DFT results

Crystal  Symmetry  System  Method  Remark  Result  experimental value
Pb2ZnSTe2  P-3m1  on the lattice of Pb2SnSTe2  DFT (PBEsol)  -  mean nearest-neighbour distance 3.009 Å; avg. NN distance at the Zn site (6 neighbors) 2.973 Å  -
antifluorite Na2O  -  -  PBE+D3(BJ)  -  calculated energy gap 2.13 eV  -
tetragonal SiS2  I-42d  -3% biaxial strain in the (001) plane  DFT (PBEsol)  -  (001) out-of-plane strain 3.417 %  -
InAl2N3  P3m1  -  PET-OMAD-S (machine-learned potential)  without LO-TO splitting  highest-frequency Γ mode without LO–TO splitting 775 cm^-1  -
AlNbRu2  P4/mmm  -  MACE-MPA-0 (machine-learned potential)  -  heat of formation -0.57 eV/atom  -
B1 ZrN  -  +1.2% biaxial strain in the (001) plane  PET-OMAD-S (machine-learned potential)  -  mean atomic volume 12.0 Å3/atom  unstrained ZrN (Fm-3m): volume 11.99 Å³/atom (diffraction)
AgAl  P63/mmc  -  r2SCAN meta-GGA  -  DOS within ~0.2 eV of EF 0.310 states/eV per atom; Fermi velocity averaged over the Fermi surface 8.578 10⁵ m/s; GH 33.27 GPa; E_Hill 90.05 GPa; single-crystal elastic constant C11 139.5 GPa; single-crystal elastic constant C12 93.11 GPa  -
Nb2C  P-3m1  at 6 GPa  DFT (PBEsol)  -  DOS within ~0.2 eV of EF 0.488 states/eV per atom; Fermi velocity averaged over the Fermi surface 3.132 10⁵ m/s; direction-averaged ωp 3.479 eV; unscreened plasma energy in the basal plane 3.451 eV; ħω_p,c 3.534 eV; bulk resistivity × MFP, directional mean 16.79 10⁻¹⁶ Ω m²  -
AgCd  Pm-3m  +2.4% uniaxial strain along [111]  DFT-LDA  -  mean atomic volume 17.3 Å3/atom  unstrained AgCd (Pm-3m): volume 18.46 Å³/atom (diffraction)
GaAlAs2  P3m1  at 2 GPa  DFT (PBEsol)  -  mean atomic volume 22.4 Å3/atom  -
CsNaS  P4/nmm  at 0.5 GPa  PET-MAD-S 1.6 (machine-learned potential)  -  mean atomic volume 29.3 Å3/atom  CsNaS (P4/nmm) at ambient pressure: volume 30.43 Å³/atom (diffraction)
AgAu  P3m1  -  PET-OMat-S (machine-learned potential)  -  heat of formation -0.03 eV/atom  Ag0.5Au0.5 (alloy, Fm-3m): formation enthalpy -0.95 kcal/mol (solid solution)